Compound, Space group, Case, Theory, Remark, Result, experimental value
GaNaFr2Cl6, Fm-3m, -, HSE06+BSE, -, binding energy of the lowest direct exciton 0.917 eV; refractive index at 589 nm with excitons 1.902, -
Pt3Ni, Pmmm, -, EAM (force field), without LO-TO splitting, top optical phonon 214 cm⁻¹, -
RuCuAg2, P4mm, -, DFT (LDA), -, energy of formation 0.3 eV per atom, -
Au2PtBa3Sb3, R32, -, r²SCAN+rVV10, -, density of states within about 0.2 eV of the Fermi level 0.209 states/eV per atom, -
In5P4As, R3m, -, PET-OMat-S (machine-learned potential), -, volume 27 Å³ per atom, -
CaK2IBr3, Cm, uniaxial strain ∥ [010]: +3%, DFT-r2SCAN, -, calculated band gap 4.3 eV, -
TlPS3, Immm, -, DFT-PBEsol, -, volume 24 Å³ per atom, volume = 24.65 Å³/atom (diffraction)
ScSb2O4Cl, P4/mmm, -, PET-OMat-S+D3(BJ) (machine-learned potential), -, lowest optical phonon at the zone centre (negative if imaginary) 72.03 cm⁻¹; mean lattice thermal conductivity at 300 K 4.805 W/(m K); lattice thermal conductivity across the c axis at 300 K 6.309 W/(m K); lattice thermal conductivity along the c axis at 300 K 1.796 W/(m K); mean lattice thermal conductivity at 300 K with a single isotope of each element 4.832 W/(m K), -
MgMnSr2O2Se2, Cm, -, HSEsol, -, calculated band gap 3.1 eV, -
CuPt-ordered Ga0.5Al0.5As, R3m, -, DFT-PBEsol, -, volume 23 Å³ per atom, -
VGe3S8, Immm, -, r²SCAN+D3(BJ), not the ground state; doubtful, density of states within about 0.4 eV of the Fermi level 0.303 states/eV per atom, -
Ta3Cu, P4/mmm, -, r²SCAN+rVV10, -, volume 16 Å³ per atom, -